Simulation summary

[PBEsol] InGaP2 (Cmmm), pressure: 3 GPa: average volume per atom = 23.0 Å³/atom
[r2SCAN] TaNbWMo (P4mm): average volume per atom = 16.7 Å³/atom
[r2SCAN-L] Li2SrSnSe4 (I-42m): average volume per atom = 25.7 Å³/atom
[PBEsol] aluminum arsenate (Fd-3m): average volume per atom = 10.5 Å³/atom [measured: AlAsO4 (P3121): volume = 13.63 Å³/atom (293 K, diffraction)]